Computed values

Formula, Symmetry, measured, Functional, Remark, Result
rock-salt LaS, "Fm-3m, #225", -, vdW-DF-cx, without LO-TO splitting, maximum zone-center phonon frequency (no LO-TO splitting) 270 cm-1
Sn4As3, "R-3m, #166", volume 24.76 Å³/atom (diffraction), rVV10, -, volume 27.1 A^3/atom
tetragonal Fe2B, I4/mcm, "ordered moment 1.9 μB (tetragonal CuAl2-type, for Fe)", HSE, -, local spin moment on Fe 2.92 Bohr magnetons
Tl6SeI4, "P4/mnc, #128", "a = 9.178, c = 9.675 Å (diffraction)", revTPSS, -, a-axis length 9.215 Å; length of lattice vector c 9.779 Å